Calculated properties

Zn4SeS3 (P-43m) | MPB, on r2SCAN+rVV10 with the gap of HSE06 | minimum wavelength for anomalous GVD in a waveguide 675 nm
magnesium tantalate (Pbcn, No. 60) | hybrid DFT (HSE06) | volume 11.2 Å³ per atom; vs measured: MgTa2O6 (P42/mnm): volume = 11.38 Å³/atom (diffraction)
GeN2Ti3 (P63/mmc, No. 194) | DFT (r2SCAN) | relative spread of the superconducting gap over the Fermi surface (r2SCAN, with any SOC correction) 54 % | clean-limit λL (r2SCAN, SOC-corrected where applicable) 67 nm | r2SCAN superconducting coherence length in the clean limit, including any spin-orbit correction 108 nm | λ⟨ω²⟩ (r2SCAN, with any SOC correction) 857 meV² | logarithmically averaged phonon energy ħω_log 31.3 meV
HoNi2B2 (C2/c), no spin | DFT (r2SCAN) | formation energy -0.62 eV per atom
MgN6Zr5 (C2/m, No. 12) | phonons alone in r2SCAN, at 300 K | electron MFP at 300 K (r²SCAN, incl. SOC correction if any) 5.3 nm | phonon-limited electrical resistivity at 300 K (r2SCAN, including any spin-orbit correction) 23.49 uOhm cm
Cs2AgTaTe4 (Fddd) | Boltzmann equation in r2SCAN+rVV10 | relative coherence contribution to the lattice thermal conductivity at 300 K (BTE, r2SCAN) 17.00 % | r2SCAN Boltzmann-transport lattice thermal conductivity anisotropy (highest/lowest direction) at 300 K 2.83 | r2SCAN BTE phonon thermal conductivity κph in the direction of poorest heat conduction at 300 K 0.24 W m-1 K-1 | mean phonon Γ/ω at 300 K (r2SCAN BTE) 4.00 % | BTE-calculated mean phonon thermal conductivity κph at 300 K using the r²SCAN functional 0.43 W m-1 K-1
AgCuHgS4Si (I-4, No. 82), temperature: 300 | hybrid DFT (HSE06) | component of the lattice thermal conductivity tensor along c at 300 K (DFT-HSE06, BTE) 0.82 W m-1 K-1
NiAs-type platinum monobismuthide (P63/mmc, No. 194) | DFT (r2SCAN) | shear modulus of elasticity 32 GPa | tensile modulus 89 GPa
terbium antimonide (Fm-3m, No. 225) | DFT (r2SCAN) | a* − b* -0.1
sodium oxide (Fm-3m, No. 225), (110)-oriented surface | DFT (r2SCAN) | E_surf 0.60 J/m2
Au5Pd4 (I4/mmm, No. 139), (110)-oriented surface | DFT (r2SCAN) | electron work function 5.24 eV
AlGeRe (I4mm, No. 107) | DFT (r2SCAN) | volume 14.2 Å³ per atom